First-principles data

| Compound | Symmetry | System | Functional | Computed energy gap [eV] | expt. |
|---|---|---|---|---|---|
| NiAuMg2 | P4/mmm, No. 123 | +1% equibiaxial strain in (110) | optB86b-vdW | 0.00 | - |
| Pb2SbBr | P4/mmm, No. 123 | - | AM05+SOC | 0.00 | - |
| CaSrHg2 | Fm-3m, No. 225 | - | DFT (r2SCAN) | 0.00 | - |
| Li2BiVO6 | P4/m, No. 83 | - | DFT (PBEsol) | 0.00 | - |
| antifluorite K2Te | - | [001]–[110] shear strain: +6.75% | GW (G0W0 from PBE) | 3.87 | - |
| ScY2Al3N6 | P3m1, No. 156 | - | HSEsol | 3.42 | - |
| CdZn4S5 | R3m | +1% uniaxial strain along [0001] | DFT (PBEsol) | 1.47 | CdZn4S5 (alloy, F-43m): band gap 3.25 eV (film, 190 nm, optical absorption) |
| LaZn2 | P6/mmm, No. 191 | at 4 gigapascals | PW91 | 0.00 | - |
| FeCoNi2B2 | Fmm2, No. 42 | -2.4% strain applied along the [010] axis | DFT (PBEsol) | 0.00 | - |
| NbFe6Ge6 | P6/mmm, No. 191 | [1-100]–[0001] shear strain: +4.5% | DFT (PBE) | 0.00 | - |
| CdPbSeTe | P3m1, No. 156 | - | DFT (PBEsol) | 0.73 | - |
| CuAl2-type CrSb2 | - | ferromagnetic (110) planes stacked antiferromagnetically | DFT (PBEsol) | 0.00 | CrSb2 (marcasite, Pnnm): band gap 0.07 eV |
| NbZr2N3 | P-3m1, No. 164 | - | TPSS | 0.00 | - |
| NaTlO | P6_3mc, No. 186 | - | PBE0@PBE | 2.42 | - |
| HfTeO4 | Cmmm, No. 65 | - | AM05 | 1.39 | - |
| MgZnO2 | P-6m2, No. 187 | - | GW (G0W0 from PBE) | 2.95 | Mg0.5Zn0.5O (alloy): band gap 4.5 eV (film, metastable solid solution) |
| GaSBr | Pmmn, No. 59 | same cell size and shape as CrSBr | rVV10 | 0.99 | - |
| PtSSe | C2 | - | DFT-LDA | 0.00 | - |
| W2S3Se | P3m1 | +2% uniaxial strain along [11-20] | DFT-LDA | 0.76 | - |
| LaLuAl2O6 | Pmma, No. 51 | - | HSE06@PBE | 6.03 | - |
| Ag2CuClBr2 | P3m1, No. 156 | - | rSCAN | 0.47 | - |
| BaSrHf2O6 | I-42m, No. 121 | +1% equibiaxial strain in (110) | PBEsol0 | 5.93 | - |
| K2PbCuBr6 | Fm-3m, No. 225 | - | DFT (PBEsol) | 0.00 | - |
| rutile TiO2 | P4_2/mnm, No. 136 | - | GW (G0W0 from LDA) | 3.06 | band gap 3.06 eV (rutile, 298 K) |